AlGePd₂ (space group P2₁, #4)
functional: r2SCAN meta-GGA
volume per atom: 14.9 A^3/atom

MnRuIrSn (space group F-43m)
functional: r2SCAN meta-GGA
volume per atom: 15.2 A^3/atom

Cu3Al2 (space group Cmcm)
functional: r2SCAN meta-GGA
volume per atom: 12.5 A^3/atom

Hf2Au2H (space group P-4m2)
functional: r2SCAN meta-GGA
volume per atom: 15.8 A^3/atom

Ag₂₃HgO₃₂P₇Pb (space group P1, #1)
functional: r2SCANh
volume per atom: 13.9 A^3/atom

Ca2MoH6 (space group Fm-3m)
functional: r2SCAN meta-GGA
volume per atom: 11.4 A^3/atom

AsRb₅Se₄ (space group P2₁, #4)
functional: HSE06+D3
volume per atom: 35.8 A^3/atom

potassium tetrasilicate (K₂Si₄O₉) (space group P1̄, #2)
functional: r2SCAN meta-GGA
volume per atom: 17.0 A^3/atom
lab value: K2Si4O9 (P63/m): volume = 12.00 Å³/atom (diffraction)

NiAs-type rhodium monotelluride
functional: r2SCAN+rVV10
volume per atom: 19.7 A^3/atom
lab value: volume = 19.51 Å³/atom (diffraction)

AlHf₄N₂Sb₂ (space group P6₃/mmc, #194), spin-unpolarized
functional: r2SCAN+rVV10
volume per atom: 18.0 A^3/atom

CaNa₆O₁₆S₄ (space group C2, #5)
functional: r2SCAN+rVV10
volume per atom: 12.7 A^3/atom

YNiGe (space group P63/mmc)
functional: r2SCAN meta-GGA
volume per atom: 18.6 A^3/atom

Mn₈Sn₅ (space group Pnma, #62)
functional: r2SCAN meta-GGA
volume per atom: 18.4 A^3/atom

As₈In₂₂MnSe₂₄Si (space group Cm, #8)
functional: r2SCAN+rVV10
volume per atom: 28.9 A^3/atom

Nb₂S₃ (space group Pc, #7)
functional: r2SCAN meta-GGA
volume per atom: 18.3 A^3/atom

Mo₃O₁₂Rh₂ (space group R3̄, #148)
functional: r2SCAN+U
volume per atom: 16.8 A^3/atom

B₄C₄Nb₃Ta₂Ti₂ (space group Immm, #71)
functional: r2SCAN meta-GGA
volume per atom: 10.6 A^3/atom

GaInPt₂ (space group P2₁/m, #11)
functional: r2SCAN meta-GGA
volume per atom: 18.3 A^3/atom

O₁₀Ru₃Sr₂ (space group P1, #1)
functional: r2SCAN meta-GGA
volume per atom: 15.1 A^3/atom

manganous fluoride (MnF₂) (space group Pbca, #61)
functional: r2SCAN+U
volume per atom: 11.8 A^3/atom
lab value: MnF2 (P42/mnm): volume = 13.10 Å³/atom (diffraction)

chalcopyrite AlGaN₂
functional: r2SCAN meta-GGA
volume per atom: 10.9 A^3/atom

Ca₃MnN₃ (space group Cmcm, #63)
functional: r2SCAN meta-GGA
volume per atom: 15.2 A^3/atom

La3Mg2Be4P3N12 (space group C2)
functional: HSE06 hybrid DFT
volume per atom: 11.1 A^3/atom

Zr6TlAl6C9Sb2 (space group P-3m1)
functional: r2SCAN+rVV10
volume per atom: 14.5 A^3/atom

Bi₂La₂Mg₃NiO₂₄Sr₄Ta₄ (space group P1̄, #2)
functional: r2SCAN meta-GGA
volume per atom: 12.7 A^3/atom

Hg₇Mg₈Ti (space group P4/mmm, #123)
functional: r2SCAN meta-GGA
volume per atom: 20.2 A^3/atom

Li3TeF (space group Pm-3m)
functional: r2SCAN+rVV10
volume per atom: 14.6 A^3/atom

cupric telluride (CuTe) (space group P3m1, #156)
functional: r2SCAN+rVV10
volume per atom: 23.3 A^3/atom
lab value: CuTe (Pmmn): volume = 21.37 Å³/atom (diffraction)

C₁₅Ca₆Nb₁₀ (space group Im3̄m, #229)
functional: r2SCAN meta-GGA
volume per atom: 12.7 A^3/atom

sulfur(VI) oxide (SO₃) (space group I4̄2d, #122)
functional: r2SCAN meta-GGA
volume per atom: 15.0 A^3/atom
lab value: SO3 (Pna21): volume = 14.34 Å³/atom (diffraction)

germanium(II) sulfide (GeS) (space group Pm, #6)
functional: r2SCAN+rVV10
volume per atom: 21.0 A^3/atom
lab value: GeS (Pnma): volume = 20.48 Å³/atom (diffraction)

NiPt5 (space group Cmmm)
functional: r2SCAN meta-GGA
volume per atom: 14.7 A^3/atom